Within PBEsol, monoclinic KLaSiS4 (P21/m) (biaxially strained by +2.4% in the (001) plane) is found to have an electron effective mass of 1.40 m_e.
orthorhombic CdZnSSe (Pmm2) (biaxially strained by +1.6% in the (001) plane) was studied in PBE, where its electron effective mass equals 0.10 m_e.
orthorhombic TaVN2 (Pmm2) was studied in LAK, where its density of states within about 0.2 eV of the Fermi level equals 0.058 states/eV per atom.
orthorhombic Ta3Ga (Cmmm) was studied in PET-OMat-S (machine-learned potential) (remark: without LO-TO splitting), where its highest zone-center phonon equals 207 cm-1.
When MgZnO2 (alloy, P63mc) is measured, the band gap is 4.5 eV (film). monoclinic MgZnO2 (C2) (uniaxial strain ∥ [010]: +1.5%) was studied in GLLB-SC, where its calculated smallest direct gap equals 4.183 eV.
hexagonal AlBNP (P-6m2) (applied [1-100]–[11-20] shear of +3%) was studied in PBE+D3(BJ) (remark: doubtful), where its static dielectric constant equals 16.0.
Within PBEsol, spinel Y2CdS4 (Fd-3m) (+0.5% biaxial strain in the (001) plane) is found to have an electron effective mass of 0.22 m_e.
Within PW91, rhombohedral CoZnO3 (R-3) (uniaxial strain ∥ [0001]: +1%) is found to have a largest spin moment on one atom of 0.659 μB.
Within PBE, TiMoH (Cm) is found to have a lattice constant a of 4.821 Å, a lattice constant b of 3.147 Å, a lattice constant c of 4.575 Å, a density of 6.961 g/cm³, a mean distance to the nearest neighbour of 1.861 Å and a β of the conventional cell of 95.46 °.
Within LDA, monoclinic Al2Ga2SiO8 (C2/m) (uniaxial strain ∥ [100]: +0.8%) is found to have an electron effective mass of 0.38 m_e.
Experiment gives unstrained GaAs (F-43m) a band gap of 1.42 eV (300 K, bulk). Within PBEsol, zinc-blende GaAs (F-43m) (+2.25% shear strain between [110] and [001]) is found to have a calculated band gap of 0.29 eV.
As measured, TiO2 (tetragonal) has a bulk modulus of 215 GPa (single crystal, adiabatic, ultrasonic). cubic TiO2 (titanium dioxide) (Fd-3m) was studied in RPBE, where its bulk modulus equals 88 GPa.
SrCaO2 (R-3m) (+1.2% uniaxial strain along [0001]) was studied in r2SCAN, where its hole mass (harmonic mean over directions) equals 0.891 m_e, its energy relative to the unstrained cell equals 1.163 meV/atom and its uniaxial stress, positive in tension equals 2.027 GPa.
Within PBE, Y11Co4In9 (Cmmm) is found to have a formation energy of -0.46 eV/atom.
wurtzite GaN (P63mc) (at 1.5 GPa) was studied in PET-MAD-S 1.6 (machine-learned potential) (remark: doubtful: it includes the strain energy of another functional's geometry), where its enthalpy relative to the P63/mmc structure equals -465.6 meV/atom.
cubic double perovskite BYNO (+1.5% equibiaxial strain in (001), other strain components zero) was studied in PBEsol (remark: doubtful), where its hole mass (harmonic mean over directions) equals 1.457 m_e.
In2Ga2AlAs5 (Cm) (+1.5% uniaxial strain along [001]) was studied in GFN1-xTB (tight binding), where its volume equals 24.1 Å³/atom.
Within PET-OMat-S+D3(BJ) (machine-learned potential), TiSn2S3Se3 (P3m1) (+0.8% biaxial strain in the (0001) plane) is found to have a volume of 23.0 Å³/atom.
Within PET-OMat-S+D3(BJ) (machine-learned potential), tetragonal Na2CaOF2 (P4/mmm) (biaxially strained by -0.5% in the (001) plane) is found to have an energy relative to the unstrained cell of 0.263 meV/atom and a mean in-plane stress, positive in tension of -0.520 GPa.
Within PBE+D3(BJ), TiSSe (P3m1) (on the lattice of HfSSe) is found to have a calculated smallest direct gap of 0.260 eV.
Within LDA, cubic Rb3Sb (rubidium antimonide) (Fm-3m) (2 GPa) (remark: without LO-TO splitting) is found to have a highest zone-center phonon of 104 cm-1.
cubic ZnSO4 (zinc sulphate) (F-43m) was studied in HSE03, where its calculated smallest direct gap equals 6.211 eV.
In the lab, HgGa2Se4 (I-4) shows a band gap of 1.95 eV (defect chalcopyrite, 298 K). defect chalcopyrite mercury gallium selenide was studied in HSE06@PBE, where its calculated band gap equals 1.78 eV.
Within LDA, hexagonal Au2Nb3S6Te (P-62m) is found to have a formation energy of -1.01 eV/atom.